Simulation summary

Q: What does DFT-r2SCAN give for YAu3O3 (P1)?
A: The volume per atom is 14.8 Å³/atom.

Task: estimate the DFT-r2SCAN result for Nb₈V₃N₁₂ (#162).
Answer: volume per atom 10.5 Å³/atom

Q: What does r2SCAN+rVV10 give for Rb₇Li₅Cd₃Mn₂Fe₂Se₁₄ (#5)?
A: The volume per atom is 26.4 Å³/atom.

Q: What does DFT-r2SCAN give for CaTi₂Te₅ (#11)?
A: The volume per atom is 29.4 Å³/atom.

Task: estimate the r2SCAN+rVV10 result for Cu₄(SO₄)Se (#198).
Answer: volume per atom 14.1 Å³/atom

Task: estimate the DFT-r2SCAN result for TaNbSi2N6 (P3m1).
Answer: volume per atom 11.8 Å³/atom

Q: What does r2SCAN+U give for MgMnScO4 (Cm)?
A: The volume per atom is 11.3 Å³/atom.

Task: estimate the DFT-r2SCAN result for CoS (Pa-3).
Answer: volume per atom 16.8 Å³/atom
Experiment gives CoS (P63/mmc) a volume of 12.66 Å³/atom (diffraction).

Task: estimate the DFT-r2SCAN result for MnIr₄Ge (#164).
Answer: volume per atom 14.2 Å³/atom

Q: What does r2SCAN+rVV10 give for Ni₂SiTe₄ (#166)?
A: The volume per atom is 22.0 Å³/atom.

Q: What does r2SCAN+rVV10 give for beta-divanadium pentoxide (#11)?
A: The volume per atom is 11.1 Å³/atom.
Experiment gives V2O5 (Pmmn) a volume of 12.80 Å³/atom (292 K, diffraction).

Task: estimate the DFT-r2SCAN result for Hf₂TiN₄ (#194).
Answer: volume per atom 11.8 Å³/atom